Calculated properties

CdZn₂S₃ (Cmc2₁), neutral Zn vacancy by r²SCAN+rVV10 -> total magnetic moment change ΔM upon vacancy formation 0.00 μ_B
Sc₃TaO₇ (C222₁) by DFT (r2SCAN) -> volume per atom 11.7 A^3/atom
CuIn₅Se₈ (P4̄2m) by hybrid DFT (HSE06) -> theoretical energy gap 1.12 eV [observed: CuIn5Se8 (P-42m): band gap = 1.32 eV (film)]
CuAl₃As₂Se₂ (P4̄m2) by r²SCAN+rVV10 -> magnetic moment 0.00 Bohr magnetons per atom
MgCu₂Ga₃ (P4mm) by DFT (r2SCAN) -> theoretical energy gap 0.00 eV
Y₇BiV₈O₃₂ (I4̄) by r²SCANh -> volume per atom 11.8 A^3/atom
La6Ir2Pt (P-31m), (10-12) surface by DFT (r2SCAN) -> surface energy σ 0.80 J/m2
ordered Sr₀.₇₅Ca₀.₂₅HfO₃ (Pm) by r²SCAN+rVV10 -> volume per atom 13.3 A^3/atom